MoW2Ta2 in I4mm, +3% (001) biaxial strain by PBE (remark: doubtful: the differences between the cells may be largely numerical noise or rounding) => electronic density of states near the Fermi level (within about 0.2 eV) 0.573 states/eV per atom
CsHgBr3 in Pm-3m, -3% uniaxial strain along [111] by WC => average volume per atom 33.8 A^3/atom; vs experiment: unstrained CsHgBr3 (Pm-3m): volume = 38.42 Å³/atom (diffraction)
Li3PS4 in I-42m, +2% uniaxial strain along [110], other dimensions held by PET-OMat-S (machine-learned potential) (remark: without LO-TO splitting) => top zone-centre optical mode 513 cm^-1
ZrHfN2 in P-6m2, +2.4% (0001) biaxial strain by PBE => electronic density of states near the Fermi level (within about 0.2 eV) 0.252 states/eV per atom, energy relative to the unstrained structure 23.99 meV atom⁻¹, mean in-plane stress (negative in compression) 13.26 GPa
brannerite-type zinc metavanadate, external pressure of 4 GPa by PBEsol => computed Eg 2.04 eV; vs experiment: ZnV2O6 (C2/m) at ambient pressure: band gap = 2.09 eV (powder, diffuse reflectance)
Te3MoO12 in P4/m by r2SCAN => me* 0.73 m₀
GaRe4Y2GeC2 in Amm2 by SCAN => electronic density of states near the Fermi level (within about 0.2 eV) 0.381 states/eV per atom
NbSSe in R3m by PET-MAD-S 1.6 (machine-learned potential) (remark: doubtful: it includes the strain energy of another functional's geometry) => E_f -1.09 eV/atom
Zn2GeSiN4 in Pc by LDA => hole effective mass (harmonic mean over directions) 1.102 m₀
LuLi2Cl5 in I4/m by PBE => computed Eg 4.90 eV
HgNiF3 in Pm-3m by PBEsol => electronic density of states near the Fermi level (within about 0.2 eV) 0.521 states/eV per atom, spin polarization around the Fermi energy -11.17 %, maximum local spin moment 1.675 μB
strontium nitride iodide (Sr2NI) in R-3m by PBEsol => average volume per atom 26.2 A^3/atom; vs experiment: volume = 26.83 Å³/atom (diffraction)